First-principles data

vdW-DF-cx predicts that hexagonal Mn$_{5}$Si$_{3}$ (P6$_{3}$/mcm) has a Mn spin moment of 2.29 Bohr magnetons. When it is measured, the ordered moment is 2.3 μB (for Mn, the largest of the sites' moments).

rVV10 predicts that manganese orthosilicate olivine has a Mn spin moment of 3.96 Bohr magnetons. As measured, Mn2SiO4 (Pnma) has an ordered moment of 5 μB (orthorhombic, for Mn, 4.2 K).

PBE0 predicts that tetragonal BaMn$_{2}$Sb$_{2}$ (I4/mmm) has a Mn spin moment of 4.41 Bohr magnetons. Experimentally, BaMn2Sb2 (I4/mmm) has an ordered moment of 3.83 μB (tetragonal ThCr2Si2-type, single crystal, for Mn, 6 K, single-crystal neutron diffraction).

DFT-LDA gives tetragonal Pb$_{2}$MnO$_{4}$ (P$\bar{4}$2$_{1}$c) a Mn spin moment of 2.20 Bohr magnetons.

vdW-DF3-opt2 gives trigonal Mn$_{2}$ZnAs$_{2}$ (P$\bar{3}$m1) a Mn spin moment of 3.06 Bohr magnetons.

vdW-DF3-opt2 gives hexagonal Mn$_{2}$Mo$_{3}$O$_{8}$ (P6$_{3}$mc) a Mn spin moment of 3.85 Bohr magnetons and a Mo spin moment of 0.01 Bohr magnetons. Measurements on it find an ordered moment of 4.2 μB (for Mn, with the two Mn sites' moments constrained to be equal, at 2 K, by neutron diffraction, on a powder).

DFT (PBE) gives C1b MnNiSb a Mn spin moment of 3.62 Bohr magnetons and a Ni spin moment of 0.28 Bohr magnetons. Experiment gives it an ordered moment of 3.85 μB (for Mn, XMCD sum rules) and an ordered moment of 0.19 μB (for Ni, at 15 K, by polarised neutron scattering).

HSE06+D3 gives beta-manganese sulfide (F$\bar{4}$3m) a Mn spin moment of 4.24 Bohr magnetons. As measured, MnS (F-43m) has an ordered moment of 5 μB (β, for Mn, 4.7 K).

r2SCAN0 predicts that orthorhombic MnSO$_{4}$ (manganese sulfate) (Cmcm) has a Mn spin moment of 4.28 Bohr magnetons. Experiment gives it an ordered moment of 4.8 μB (orthorhombic, for Mn, 4.2 K).